DFT results

1. Sr4In2Zn6Sn3Ge5 (Fmm2), +0.75% biaxial strain in the (001) plane: HSE06 volume per atom 23.7 Å³ per atom
2. C6H6O7 (P2_12_12_1), 1.5 GPa: rVV10 volume per atom 8.8 Å³ per atom [measured: C6H6O7 (P212121) at ambient pressure: volume = 9.64 Å³/atom (292 K, diffraction)]
3. C2H7N3O2 (P-1): rVV10 volume per atom 7.8 Å³ per atom [measured: volume = 7.98 Å³/atom (293 K, diffraction)]
4. epsilon-NbN: TM volume per atom 10.8 Å³ per atom [measured: NbN (Fm-3m): volume = 10.57 Å³/atom (diffraction)]
5. Hf1 In2 Rh4 Si1 (P4/mmm), +2% isotropic strain within the (001) plane: r2SCAN volume per atom 15.8 Å³ per atom
6. ScGaAl2As4 (C2/m): r2SCAN volume per atom 19.1 Å³ per atom
7. Mn1 Pd8 (I4/mmm), -1.5% isotropic strain within the (110) plane: PBEsol volume per atom 14.3 Å³ per atom
8. MnB4 (Immm), spins parallel: r2SCAN+rVV10 volume per atom 7.3 Å³ per atom [measured: MnB4 (C2/m): volume = 7.33 Å³/atom (diffraction)]
9. Ge1 Mg1 O3 (P4mm): MACE-MPA-0+D3(BJ) (machine-learned potential) volume per atom 11.2 Å³ per atom [measured: Ge1 Mg1 O3 (C2/c): volume = 10.88 Å³/atom (293 K, diffraction)]
10. Cr1 Fe1 Pt6 (P4/mmm), -1.6% isotropic strain within the (110) plane: PBEsol volume per atom 14.2 Å³ per atom
11. C5H3Cl2N (Fmm2): optB88-vdW volume per atom 13.2 Å³ per atom
12. Gd1 N1 Sc2 Zn1 (P4/mmm): PBEsol+U+D3(BJ) volume per atom 17.6 Å³ per atom